Calculated properties

Within DFT (PBE), CdB2S4 (space group I-4) is found to have a ΔEf of -0.4 eV/atom.
TmAu2 (space group Imma) was studied in DFT (PBE) (remark: 4f moments left out), where its magnetic moment equals 0.0 μ_B/atom.
Within DFT (r2SCAN), MgCuGa (space group Amm2) is found to have a volume of 15 Å^3/atom.
VCo2Zn (space group Fm-3m) was studied in DFT (PBE), where its magnetic moment equals 0.0 μ_B/atom.
Within DFT (r2SCAN), K2Mn3FeSb4 (space group Cmme) is found to have a volume of 27 Å^3/atom.
Within DFT (PBE), Gd6S11 (space group Pm) is found to have a largest local moment of 6.90 Bohr magnetons, a saturation magnetisation μ_0M_s of 0.00 T and a min(E_non-FM) − EFM of -2.7 meV per magnetic atom.
Within hybrid DFT (HSE06), LiYTeS (space group R3m) is found to have a calculated Eg^dir of 2.96 eV and a density of 4.38 g/cm^3.
CsTl4F5 (space group P-1) was studied in DFT (r2SCAN), where its volume equals 25 Å^3/atom.
Within r2SCAN+D3, FeOCl-type titanium nitride bromide is found to have a density of 4.31 g/cm^3 and an energy above the convex hull of competing phases of -47 meV atom⁻¹.
Mg3Tc2H15 (space group R3) was studied in DFT (r2SCAN), where its density equals 2.52 g/cm^3, its energy above the convex hull of competing phases equals 92 meV atom⁻¹ and its cohesion energy equals 2.76 eV/atom.
Within DFT (PBE), La2SbO2 (space group Cmce) is found to have a magnetic moment of 0.0 μ_B/atom.
Within DFT (r2SCAN), MgRh2B2 (space group Fddd) is found to have a density of 6.26 g/cm^3, an energy above the convex hull of competing phases of 63 meV atom⁻¹, a cohesion energy of 5.42 eV/atom and a total density of states (TDOS) at EF of 0.06 per eV per atom.
chromous fluoride (space group P4_2/mnm) was studied in r2SCAN+U, where its density equals 3.59 g/cm^3. Experimentally, CrF2 (P21/c) has a density of 3.79 g/cm³ (298 K).
Within DFT (r2SCAN), ReGeAs (space group C2/m) is found to have a ΔEf of 0.0 eV/atom.
LiGd2VO6 (space group P21/c) was studied in DFT (PBE), where its ΔEf equals -2.9 eV/atom.
cadmium phosphorus triselenide (space group R-3) was studied in r2SCAN+rVV10, where its volume equals 25 Å^3/atom.
WReO6 (space group Fm-3m) was studied in DFT (PBE), where its density equals 7.05 g/cm^3, its energy above the convex hull of competing phases equals 16 meV atom⁻¹, its cohesion energy equals 6.28 eV/atom and its total density of states (TDOS) at EF equals 0.16 per eV per atom.
Within r2SCAN+U+rVV10, Be2MnI6 (space group C2/m) is found to have a ΔEf of -0.7 eV/atom.
Within DFT (PBE), MgZrBr3Cl3 (space group P-31m) is found to have a calculated Eg^dir of 3.42 eV.
CaLaSn (space group P6_3/mmc) (treated as non-magnetic) was studied in DFT (r2SCAN), where its volume equals 32 Å^3/atom.
Within hybrid DFT (HSE06), ZrBeAs2 (space group P3m1) is found to have a magnetic moment of 0.0 μ_B/atom.
Within r2SCAN+D4, sulfur(IV) chloride (space group P-1) is found to have a volume of 29 Å^3/atom.
Within DD-r2SCANH with spin-orbit coupling, CdSb2O6 (space group P-31m) is found to have a calculated energy gap of 4.8 eV. Experiment gives it a band gap of 3.48 eV (powder, diffuse reflectance).
Within r2SCAN+rVV10, CsAu(CN)2 (space group R-3m) is found to have a magnetic moment of 0.0 μ_B/atom.
CuFeF6 (space group P312) was studied in DFT (r2SCAN), where its ΔEf equals -2.1 eV/atom.
Ag2Cu2O3 (space group I4_1/amd) was studied in DFT (r2SCAN), where its density equals 7.03 g/cm^3, its energy above the convex hull of competing phases equals 8 meV atom⁻¹ and its cohesion energy equals 3.66 eV/atom.
Within spin-polarised G₀W₀@HSE06 (with PBEsol+U's spin-orbit coupling added), ferric orthophosphate (space group I-4) (start: HSE06) is found to have a HSE06+G0W0 band gap with spin-orbit coupling of 6.53 eV, an energy separation between spin-up and spin-down conduction band minima from one-shot GW on HSE06 with spin-orbit interaction of 0.00 eV and an E(lowest empty d) − E_CBM (G₀W₀/HSE06 + SOC) of 0.00 eV.
Within r2SCAN+rVV10, mercury dibromide (space group C2/m) is found to have a volume of 32 Å^3/atom. Experimentally, HgBr2 (Cmc21) has a volume of 32.73 Å³/atom (diffraction).
Within r2SCAN+U, Ag(VO)2(PO4)2 (space group P2_1/c) (remark: the magnetic order is undecided) is found to have a magnetic moment of 0.1 μ_B/atom.
Tl2Ba2Ca2Cu3O10 (space group I4/mmm) was studied in DFT (r2SCAN), where its density equals 6.90 g/cm^3, its energy above the convex hull of competing phases equals 4 meV atom⁻¹, its cohesion energy equals 4.53 eV/atom and its total density of states (TDOS) at EF equals 0.10 per eV per atom. When Tl2Ba2Ca2Cu3O10 (I4/mmm) is measured, the density is 6.96 g/cm³.
dibismuth tetroxide (space group C2/c) was studied in r2SCAN+rVV10, where its magnetic moment equals 0.0 μ_B/atom.
Within r2SCANh, MgTlBi (space group Pnma) is found to have a volume of 30 Å^3/atom.